PBE gives the Ti-Rh-Ni compound TiRhNi2 [P63/mmc] a largest atomic spin magnetic moment of 0.000 μ_B.
PBE gives ZnCdCu2F8 [Cccm] a largest atomic spin magnetic moment of 0.709 μ_B and an energy difference ΔE with respect to the I422 ordered configuration of -1.884 meV per atom.
PBEsol predicts that Mn2SeTe [C222] (+2% uniaxial deformation along [001], cell otherwise fixed) has a largest atomic spin magnetic moment of 3.905 μ_B, an elastic strain energy of 1.751 meV per atom and a uniaxial stress (+ tensile, − compressive) of 1.091 GPa.
PBE+U gives the vanadium silver oxide V6AgO15 [Cm] a largest atomic spin magnetic moment of 0.590 μ_B.
HSE06 predicts that Re2S2SeTe [P3m1] has a largest atomic spin magnetic moment of 0.737 μ_B.
When Rh2CoO4 (Fd-3m) is measured, the ordered moment is 3.11 μB (for Co, at 4 K, by neutron diffraction, on a powder). PBE+U gives spinel Rh2CoO4 a largest atomic spin magnetic moment of 2.640 μ_B.
Experiment gives CsVBr3 (CsNiCl3 type, P63/mmc) an ordered moment of 1.87 μB (for V, neutron diffraction). PW91 predicts that the cesium vanadium bromide CsVBr3 [P63/mmc] (AFM, alternating (0001) planes) has a largest atomic spin magnetic moment of 2.376 μ_B.
When Ni3TeO6 (R3) is measured, the ordered moment is 1.93 μB (for Ni, taken as equal on the three Ni sites, at 1.5 K, by neutron diffraction, on a powder). PBEsol predicts that Ni3TeO6 [R3] (biaxial ε_∥ = +1%, (0001) plane) has a largest atomic spin magnetic moment of 1.467 μ_B, an elastic strain energy of 1.749 meV per atom and a mean in-plane normal stress in the tension-positive convention of 2.936 GPa.
r2SCAN gives Li3Ga3VO8 [C2/m] a largest atomic spin magnetic moment of 0.970 μ_B.
r2SCAN gives the rubidium manganese hafnium fluoride Rb2Mn3HfF12 [R-3m] a largest atomic spin magnetic moment of 4.620 μ_B.
Measurements on MnCaO3 (perovskite, Pnma) find an ordered moment of 2.7 μB (for Mn, 97% of Mn as Mn4+). mBJ predicts that orthorhombic perovskite MnCaO3 (AFM, alternating (010) planes) has a largest atomic spin magnetic moment of 2.490 μ_B.
LDA predicts that AgCrSSe [R3m] (+0.5% uniaxial strain along [0001]) has a largest atomic spin magnetic moment of 3.178 μ_B.
HSE06 predicts that the rubidium iron bromide RbFeBr4 [P4/mmm] has a largest atomic spin magnetic moment of 3.915 μ_B.
PBE gives Zr9Re4Ni [P63/mmc] a largest atomic spin magnetic moment of 0.000 μ_B.
r2SCAN predicts that the lead iron tantalum oxide PbFeTaO5 [C2/c] has a largest atomic spin magnetic moment of 4.010 μ_B.
PBE+U gives the zinc vanadium oxide Zn3V2O8 [Cmce] a largest atomic spin magnetic moment of 0.000 μ_B.